First-principles data

Compound, Space group, Functional, Remark, Result, measured
Bi2S2Se, Pnnm, DFT-LDA, doubtful: it includes the strain energy of another functional's geometry, heat of formation -0.35 eV per atom, -
C10H6N2O4, "P-1, #2", PET-OMat-S+D3(BJ) (machine-learned potential), -, V/N 9.8 A^3/atom, volume = 10.78 Å³/atom (diffraction)